DFT results

HSE06 run on CsZnP in P4/nmm finished: calculated band gap = 0.79 eV
r²SCAN run on hexagonal Ni3N finished: formation energy = 0.03 eV per atom
r²SCAN+U+rVV10 run on ZnFeInO4 in P2/m finished: largest atomic moment = 3.83 μB, magnetisation = 0.00 T, lead of parallel spins over the best other order = -117 meV per magnetic atom
PBE run on CrSCl in F-43m finished: magnetic moment = 0.00 μB per atom
r²SCAN run on Gd2CdSb4 in P-4m2 finished: largest atomic moment = 7.10 μB, magnetisation = 0.00 T, size of the spin polarisation at Fermi level = 0.0 %, lead of parallel spins over the best other order = -8 meV per magnetic atom
r²SCAN+rVV10 run on Pb6Te5I2 in P-1 finished: volume = 37.0 Å³ per atom
HSE06 run on TaSCl3 in P-42_1m finished: calculated band gap = 3.29 eV
r²SCAN+rVV10 run on montroydite (HgO) in Pnma finished: volume = 16.7 Å³ per atom; vs experimental value: volume = 16.07 Å³/atom (diffraction)